Computed values

| Formula | Space group | Case | Method | Result | experiment |
|---|---|---|---|---|---|
| B2 YMg | Pm-3m, no. 221 | - | r2SCAN | atomic volume 28 Å^3/atom | volume = 27.37 Å³/atom (diffraction) |
| tetragonal Cd8Sn4Ge3SiP16 | I-4, no. 82 | - | r2SCANh | atomic volume 24 Å^3/atom | - |
| trigonal bismuth magnesium oxide Bi2Mg4O9 | P-3c1, no. 165 | - | r2SCANh | net magnetization 0.0 μ_B/atom | - |
| Ca2Cu3 | Cmcm | (010) surface, slab: large | RPBE | H adsorption energy (RPBE) -0.28 eV; S adsorption energy (RPBE) -2.67 eV; RPBE adsorption energy difference E_ads(H) − E_ads(S) 2.39 eV | - |
| rhombohedral barium rhodium boride Ba3Rh7B2 | R-3m, no. 166 | - | r2SCAN | atomic volume 17 Å^3/atom | - |
| V3SiC2 | P63/mmc | interstitial Fe | r2SCAN | volume occupied by a single inserted Fe atom 11.9 Å3; difference in total cell magnetic moment (with minus without one interstitial Fe atom) 1.79 Bohr magnetons | - |
| orthorhombic Th2AuZn3 intermetallic | Fmmm, no. 69 | neutral zinc monovacancy (VZn) | r2SCAN | vacancy-induced change in total magnetic moment 0.00 Bohr magnetons | - |
| tetragonal Li2Ag6Al intermetallic | P4_2/mnm, no. 136 | (201)-oriented surface | r2SCAN | surface formation energy 1.0 J/m^2 | - |
| monoclinic bismuth indium sulfide Bi4InS7 | Cm, no. 8 | - | r2SCAN+rVV10 | atomic volume 25 Å^3/atom | - |
| tetragonal Tl2PbBi intermetallic | P4mm, no. 99 | (001)-oriented surface | r2SCAN | surface formation energy 0.2 J/m^2 | - |
| Heusler Ru2NbGa | Fm-3m, no. 225 | (110)-oriented surface | the study of adsorption in HSE06 (starting from r2SCAN's structures) | ΔE_ads(CO) at the HSE06 level -2.33 eV | - |
| antiperovskite Co3InN | - | neutral nitrogen monovacancy (VN), N-rich | r2SCAN | formation energy E_f 1.2 eV | - |
| Li4Ni3Sn3Sb2O16 | Cm | neutral O vacancy, O-rich | r2SCAN+U | formation energy E_f 3.5 eV | - |
| AgIn2AsTe2 | I-4m2 | - | r2SCAN+rVV10 | ρ 5.85 g/cc; decomposition energy (negative if stable) 12 meV per atom; E_coh 3.08 eV atom⁻¹ | - |
| α-Ga4GeO8 | - | (20-1)-oriented surface, slab: large | the study of adsorption in HSE06 (starting from r2SCAN's structures) | ΔE_ads(NH3) at the HSE06 level -1.40 eV | - |
| inverse spinel magnesium gallium oxide | Imma, no. 74 | - | r2SCAN | calculated band-gap energy 3.5 eV | - |